ZnPbSn2P3Sb (P1); HSE; calculated band gap: 0.5 eV
ordered Ga$_{0.5}$Al$_{0.5}$BSb$_{2}$ (Pmm2, No. 25); evGW0@r²SCAN; calculated band gap: 0.5 eV
AgAuF$_{6}$ (R-3, No. 148); PBE0; calculated band gap: 2.1 eV
TaWSi$_{2}$C$_{4}$ (P3m1, No. 156); OFR2; calculated band gap: 0.0 eV
InSe (Pnnm); DFT-LDA (remark: doubtful: it relaxed to a cell whose proportions differ from the given one's by over 8%); calculated band gap: 0.1 eV [experiment: InSe (phase not stated): band gap 1.23 eV (single crystal, 298 K, indirect)]
ZnHfO3 (R3c); HSE12; calculated band gap: 5.9 eV
NbBiPb$_{2}$O$_{6}$ (R3, No. 146), on the lattice of Sn2BiNbO6; vdW-DF-C09; calculated band gap: 2.2 eV
PtHf$_{2}$S$_{6}$ (P-3m1, No. 164); r²SCAN50+SOC; calculated band gap: 3.9 eV
L12-ordered Pt$_{3}$Co; optB86b-vdW; calculated band gap: 0.0 eV
Ru$_{2}$Si (Fm-3m, No. 225); HISS; calculated band gap: 0.0 eV
NbRhCo4 (F-43m); MS1; calculated band gap: 0.0 eV
CoCr$_{3}$Nb$_{2}$ (R-3m, No. 166); HSE03; calculated band gap: 0.0 eV
Al$_{2}$CuSe$_{3}$I (Cm, No. 8); HSE12s+SOC; calculated band gap: 2.5 eV
SnSc$_{2}$N (R-3m, No. 166); HSE; calculated band gap: 0.0 eV
Sc$_{3}$Te$_{2}$S$_{2}$ (C2/m, No. 12); HISS; calculated band gap: 0.0 eV
ScY$_{3}$O$_{6}$ (R-3, No. 148), -1% uniaxial strain along [11-20]; GGA-PBEsol; calculated band gap: 4.6 eV
Sc4CB (P2/m); HISS; calculated band gap: 0.0 eV
ordered In$_{0.5}$Al$_{0.5}$P (P-4m2, No. 115), +3% biaxial strain in the (100) plane; r²SCANh; calculated band gap: 2.0 eV [experiment: In0.5Al0.5P (alloy, F-43m): smallest direct gap 2.69 eV (film, 5 K)]
ordered ScTe$_{0.5}$Se$_{0.5}$ (R-3m, No. 166); rev-vdW-DF2; calculated band gap: 0.0 eV
Pb2CaSnTe4 (P2/m); HISS+SOC; calculated band gap: 0.2 eV
Ga$_{3}$In$_{3}$As$_{2}$Sb$_{4}$ (P3m1, No. 156); r²SCANh+SOC; calculated band gap: 0.5 eV
ScSbS$_{3}$ (R3c, No. 161); revPBE0; calculated band gap: 3.0 eV
HfAgCsF$_{6}$ (P312, No. 149), +6.75% shear strain between [1-100] and [11-20]; r²SCAN; calculated band gap: 3.9 eV
CdBaSe$_{2}$O$_{6}$ (R-3, No. 148); DFT-LDA; calculated band gap: 3.7 eV
Sn$_{2}$Ca (P-3m1, No. 164), +4.5% uniaxial strain along [11-20], other dimensions held; optPBE-vdW; calculated band gap: 0.0 eV
SrV2O6 (C2/m), at 2 GPa; optB88-vdW; calculated band gap: 2.2 eV
Ta$_{2}$Se (P4/nmm, No. 129), +1% biaxial strain in the (001) plane; DFT-LDA; calculated band gap: 0.0 eV [experiment: unstrained Ta2Se (P4/nmm): band gap 0 eV (a metal, no gap)]
InZnAgLi (F-43m, No. 216); HSE12; calculated band gap: 0.0 eV
AlYN$_{2}$ (C2/m, No. 12); DFT-LDA; calculated band gap: 2.1 eV
magnesium telluride (R-3m, No. 166), +1% biaxial strain in the (0001) plane, other dimensions held; v2-sregTM; calculated band gap: 2.2 eV [experiment: unstrained MgTe (F-43m): band gap 3.6 eV]
In2Al5Sb7 (R3m); r²SCAN0+SOC; calculated band gap: 1.9 eV
AlAu$_{5}$Li (P4/mmm, No. 123); OFR2; calculated band gap: 0.0 eV